Calculated properties

SevenNet-l3i5 (machine-learned potential) predicts that Ti2CoAl3 (R-3m) (at 2 GPa) has an atomic volume of 14.5 Å³ per atom. DFT (r2SCAN) gives tetragonal GaAl2P2As (I-4m2) an atomic volume of 21.2 Å³ per atom. DFT (PBEsol) predicts that orthorhombic Cu3Si (Cmmm) has an atomic volume of 11.6 Å³ per atom. DFT (PBEsol) gives In2Al2P3As (R3m) (+3% biaxial strain in the (0001) plane) an atomic volume of 24.5 Å³ per atom. WC predicts that cubic La2AgSi (Fm-3m) has an atomic volume of 25.7 Å³ per atom. Measurements on unstrained ScBiO3 (C2) find a volume of 13.73 Å³/atom (diffraction). DFT (r2SCAN) predicts that monoclinic ScBiO3 (Cc) (under biaxial strain of +3% in the (001) plane) has an atomic volume of 14.3 Å³ per atom. PET-OMAD-S (machine-learned potential) gives monoclinic Ga2AlB3N2P4 (Cm) (under biaxial strain of +1.5% in the (001) plane) an atomic volume of 13.2 Å³ per atom. DFT (PBEsol) gives rhombohedral KTlPb2Br6 (R3) an atomic volume of 37.3 Å³ per atom. PET-OMAD-S (machine-learned potential) gives SnSi4C3Ge2 (Cm) an atomic volume of 14.9 Å³ per atom. PET-MAD-S 1.6+D3(BJ) (machine-learned potential) predicts that tetragonal K4InI5 (I4/m) has an atomic volume of 42.5 Å³ per atom. DFT (PBEsol) predicts that tetragonal MgCdZn2S4 (P-42m) has an atomic volume of 21.3 Å³ per atom. r2SCAN+D3(BJ)-ATM gives tetragonal Cu2TlAlTe4 (I-42m) an atomic volume of 28.9 Å³ per atom. DFT (r2SCAN) predicts that cubic CoPdSi (F-43m) has an atomic volume of 13.5 Å³ per atom. DFT (r2SCAN) predicts that trigonal InGa3N3Sb (P3m1) has an atomic volume of 16.9 Å³ per atom. GFN1-xTB (tight binding) predicts that tetragonal ordered AlP0.75As0.25 (I-42m) (+2.4% uniaxial strain parallel to [001]) has an atomic volume of 21.6 Å³ per atom. DFT (r2SCAN) predicts that monoclinic Ca2MgTeS2 (C2/c) has an atomic volume of 24.5 Å³ per atom. PET-OMAD-S (machine-learned potential) predicts that rhombohedral In3GaAlP5 (R3m) has an atomic volume of 23.3 Å³ per atom. hybrid DFT (HSE06) predicts that tetragonal Pt2CuZn (P4/mmm) has an atomic volume of 13.9 Å³ per atom. vdW-DF3-opt2 gives trigonal Hg3SnS2Te2 (P3m1) (at a pressure of 6 GPa) an atomic volume of 28.3 Å³ per atom. DFT (PBEsol) predicts that monoclinic Sc2SiGeO7 (Cm) (under biaxial strain of -1.5% in the (001) plane) has an atomic volume of 11.7 Å³ per atom. r2SCAN+D3(BJ)-ATM predicts that tetragonal Rb2TeO4 (I-42m) has an atomic volume of 29.0 Å³ per atom. PET-MAD-S 1.6 (machine-learned potential) predicts that La2AgAu (R3m) has an atomic volume of 30.3 Å³ per atom. r2SCAN+rVV10 predicts that monoclinic Mg2MnI6 (C2/m) has an atomic volume of 34.1 Å³ per atom. Measurements on BCl3 (P63/m) at ambient pressure find a volume of 26.21 Å³/atom (diffraction). vdW-DF3-opt2 predicts that hexagonal BCl3 (P63/m) (at a pressure of 1 GPa) has an atomic volume of 22.4 Å³ per atom.